Computed values

- BAl4As4Sb in I-4m2: vdW-DF2 lowest zone-center optical phonon frequency (negative if imaginary) 59.72 1/cm
- Mg₂HgSTe₂ in Imm2, #44: DFT-r2SCAN lowest zone-center optical phonon frequency (negative if imaginary) 22.68 1/cm
- Zr2Mo3N5 in P-6m2: DFT-PBEsol lowest zone-center optical phonon frequency (negative if imaginary) 85.54 1/cm, basal-plane resistivity due to electron-phonon scattering at 300 K 31.32 μΩ-cm, ρc (phonon-limited, 300 K) 151.5 μΩ-cm, λ 0.453, mean free path of electrons at 300 K 4.375 nm
- 15R-SiC in R3m, -0.8% uniaxial strain along [11-20]: DFT-PBEsol lowest zone-center optical phonon frequency (negative if imaginary) 160.6 1/cm
- silver lead chloride (AgPbCl₃) in Pm, #6: SevenNet-0 (machine-learned potential) lowest zone-center optical phonon frequency (negative if imaginary) 18.88 1/cm
- bismuth niobium oxide (BiNbO₄) in C2/c, #15, +2% (001) biaxial strain: MACE-MPA-0 (machine-learned potential) lowest zone-center optical phonon frequency (negative if imaginary) 53.84 1/cm
- intermetallic ScHfW₄ in F4̄3m, #216: PET-OMAD-S (machine-learned potential) lowest zone-center optical phonon frequency (negative if imaginary) 125.5 1/cm
- barium scandium oxide (BaSc₂O₂) in I4/mmm, #139: HISS lowest zone-center optical phonon frequency (negative if imaginary) 48.89 1/cm
- strontium scandium indium oxide (Sr₂Sc₃InO₈) in Cm, #8, +2.25% (100) biaxial strain: DFT-r2SCAN lowest zone-center optical phonon frequency (negative if imaginary) 79.64 1/cm
- InSbS3 in C2/m, -1% biaxial strain in the (100) plane: PET-MAD-S 1.6+D3(BJ) (machine-learned potential) lowest zone-center optical phonon frequency (negative if imaginary) 14.41 1/cm
- hafnium zirconium tin selenide (HfZrSnSe₆) in P312, #149, -1.5% biaxial strain in (0001), no Poisson relaxation: r2SCAN+D3(BJ) lowest zone-center optical phonon frequency (negative if imaginary) 43.47 1/cm
- indium gallium aluminum phosphide (InGa₂Al₂P₅) in I4̄m2, #119, in the unit cell of InGa₂Al₂As₅: DFT-PBEsol lowest zone-center optical phonon frequency (negative if imaginary) 68.23 1/cm
- intermetallic LuIn₂Al in P4/mmm, #123: DFT-PBEsol lowest zone-center optical phonon frequency (negative if imaginary) 95.42 1/cm, basal-plane resistivity due to electron-phonon scattering at 300 K 10.76 μΩ-cm, ρc (phonon-limited, 300 K) 12.61 μΩ-cm, λ 0.421, mean free path of electrons at 300 K 10.68 nm
- BaB₂SiTe₆ in P1, #1: DFT-PBEsol lowest zone-center optical phonon frequency (negative if imaginary) 45.59 1/cm, average high-frequency dielectric constant 10.46, n_avg (long-wavelength limit, mean over directions) 3.233
- Cs₂TiCl₄Br₂ in C2/m, #12: vdW-DF2 lowest zone-center optical phonon frequency (negative if imaginary) 36.86 1/cm
- intermetallic ScZr₂Zn in I4̄m2, #119: PET-OMAD-S (machine-learned potential) lowest zone-center optical phonon frequency (negative if imaginary) 108.1 1/cm
- intermetallic Cr₂Zn in I4/mmm, #139, in the unit cell of Cr₂Al: DFT (LDA) lowest zone-center optical phonon frequency (negative if imaginary) -43.48 1/cm
- ordered Mg₀.₈Zn₀.₂S in R3m, #160: DFT-r2SCAN lowest zone-center optical phonon frequency (negative if imaginary) 47.39 1/cm, average high-frequency dielectric constant 4.068, n_avg (long-wavelength limit, mean over directions) 2.017, double refraction (ne − no) -0.024
- intermetallic Zr₂CuHg in P4/mmm, #123: PET-OMat-S (machine-learned potential) lowest zone-center optical phonon frequency (negative if imaginary) 80.16 1/cm
- MoSnO4 in P213, +3% biaxial strain in the (001) plane, other dimensions held: DFT-PBEsol lowest zone-center optical phonon frequency (negative if imaginary) 36.43 1/cm, average high-frequency dielectric constant 4.457, n_avg (long-wavelength limit, mean over directions) 2.111
- copper cadmium chloride (Cu₂CdCl₄) in P4̄2m, #111: DFT-PBEsol lowest zone-center optical phonon frequency (negative if imaginary) 41.76 1/cm
- intermetallic TaNi₆Sn in P4/mmm, #123: PET-OMat-S (machine-learned potential) lowest zone-center optical phonon frequency (negative if imaginary) 111.3 1/cm
- rubidium calcium cadmium telluride (Rb₂CaCd₂Te₄) in C2/m, #12, in the unit cell of Cs₂CaCd₂Te₄: DFT-PBEsol lowest zone-center optical phonon frequency (negative if imaginary) 37.14 1/cm, average high-frequency dielectric constant 6.030, n_avg (long-wavelength limit, mean over directions) 2.455
- francium potassium fluoride (FrK₃F₄) in Cmmm, #65: DFT-PBEsol lowest zone-center optical phonon frequency (negative if imaginary) 53.65 1/cm, average high-frequency dielectric constant 2.220, n_avg (long-wavelength limit, mean over directions) 1.490
- indium gallium aluminum phosphide (InGaAl₂P₄) in P4̄2m, #111, under uniaxial strain of +2.4% in the [001] direction, other dimensions fixed: PET-OMAD-S (machine-learned potential) lowest zone-center optical phonon frequency (negative if imaginary) 70.40 1/cm
- zinc telluride (ZnTe) in P6₃mc, #186, under 1 GPa: CHGNet 0.3.0+D3(BJ) (machine-learned potential) lowest zone-center optical phonon frequency (negative if imaginary) 14.70 1/cm
- WPt in Pmma: DFT-HSE06 lowest zone-center optical phonon frequency (negative if imaginary) 91.61 1/cm
- HfZrSi2O8 in I-4, +2.4% biaxial strain in the (001) plane: DFT-PBEsol lowest zone-center optical phonon frequency (negative if imaginary) 165.1 1/cm, average κL at 300 K 10.33 W/m·K, in-plane (⊥ c) lattice thermal conductivity at 300 K 10.80 W/m·K, c-axis lattice thermal conductivity at 300 K 9.385 W/m·K, Tr(κL)/3 at 300 K with zero isotopic mass variance 10.41 W/m·K
- lutetium tantalum oxide (LuTaO₄) in Cmc2₁, #36: DFT-PBEsol lowest zone-center optical phonon frequency (negative if imaginary) 62.20 1/cm, average high-frequency dielectric constant 4.821, n_avg (long-wavelength limit, mean over directions) 2.196 [measured: LuTaO4 (M'-type fergusonite, P2/a, P2/c): electronic permittivity 4.18 (ceramic, 300 K, infrared reflectivity fit)]
- WP2 in C2/m, +3% biaxial strain in the (100) plane, other dimensions held: PET-OMat-S (machine-learned potential) lowest zone-center optical phonon frequency (negative if imaginary) 130.1 1/cm
- Au₂InGaSe₂Te₂ in C2, #5: DFT-r2SCAN lowest zone-center optical phonon frequency (negative if imaginary) -29.12 1/cm
- scandium indium aluminum nitride (ScIn₃AlN₅) in R3m, #160: PET-MAD-S 1.6 (machine-learned potential) lowest zone-center optical phonon frequency (negative if imaginary) 55.50 1/cm